ZnMgO2 (R-3m), under uniaxial strain of +2% in the [0001] direction, other dimensions fixed | HSEsol | calculated energy band gap: 3.8 eV [experiment: Mg0.5Zn0.5O (alloy): band gap 4.5 eV (film)]
B4 MgO | PBE0@PBE | calculated energy band gap: 5.8 eV [experiment: MgO (Fm-3m): band gap 7.83 eV]
AlGaIn2N4 (P3m1), ordered, space group P3m1, 20% unlike pairs | PBEsol | calculated energy band gap: 0.5 eV
PbBaCs2Cl6 (P4/mmm) | GLLB-SC | calculated energy band gap: 4.8 eV
TiZrO4 (Pnc2) | GW (G0W0@PBE) | calculated energy band gap: 4.8 eV [experiment: TiZrO4 (alloy, Pbcn): band gap 3.65 eV (diffuse reflectance at room temperature)]
Sn2SbVO6 (Pmm2) | HSE06 | calculated energy band gap: 0.0 eV
ReMo3S4Se4 (P3m1), ε_biax = +2% in the (0001) plane | r²SCAN+rVV10 | calculated energy band gap: 0.0 eV
InPS4 (I-4), pressure: 3 GPa | HSE06@PBE | calculated energy band gap: 3.3 eV [experiment: InPS4 (I-4) at ambient pressure: band gap 3.44 eV]
Ga2TeSe, two-dimensional structure, +1% equibiaxial in-plane strain | HSE06 | calculated energy band gap: 2.0 eV
Ru2SrBaO6 (Imm2), ε_biax = -2% in the (001) plane | HSE06 | calculated energy band gap: 0.0 eV
ZrHfN2 (Pmmn), ε_biax = +1% in the (001) plane | PBEsol | calculated energy band gap: 0.0 eV
HfCa4O6 (R-3c) | PBE0@PBE | calculated energy band gap: 6.3 eV
BiInAg4 (P-6m2) | WC | calculated energy band gap: 0.0 eV
W3MoSe8 (P-6m2) | WC | calculated energy band gap: 0.9 eV
Al2YLaO6 (R32), +3.6% shear deformation between [1-100] and [0001] | HSE06@PBE | calculated energy band gap: 5.9 eV
Zn6AuNi5 (Pmmm), -1% [100] uniaxial strain | r2SCAN | calculated energy band gap: 0.0 eV
BiBaLi (P-62m), +2% [0001] uniaxial strain | HSE06@PBE | calculated energy band gap: 1.1 eV
H (I4/mmm) | GW (G0W0@LDA) | calculated energy band gap: 14.3 eV [experiment: H2 (P63/mmc): band gap 14.5 eV (vacuum-ultraviolet absorption)]
AlIn3N4 (Pm), +1% [100] uniaxial strain | PBE0@PBE | calculated energy band gap: 1.9 eV
K2VNbO6 (Fm-3m) | B3LYP | calculated energy band gap: 2.1 eV
Pd2BaP2 (P4/mmm), in the BaPd2As2 lattice | LDA | calculated energy band gap: 0.0 eV
Fe4O3F5 (Amm2), -1.5% [010] uniaxial strain | PBE | calculated energy band gap: 0.0 eV
GeSc2SeTe3 (Imm2), ε_biax = -0.75% in the (100) plane | PBEsol (remark: doubtful: the gap is so narrow that the bands may be crossed or inverted) | calculated energy band gap: 0.0 eV
SnSiGe2 (P-4m2) | HSEsol | calculated energy band gap: 0.5 eV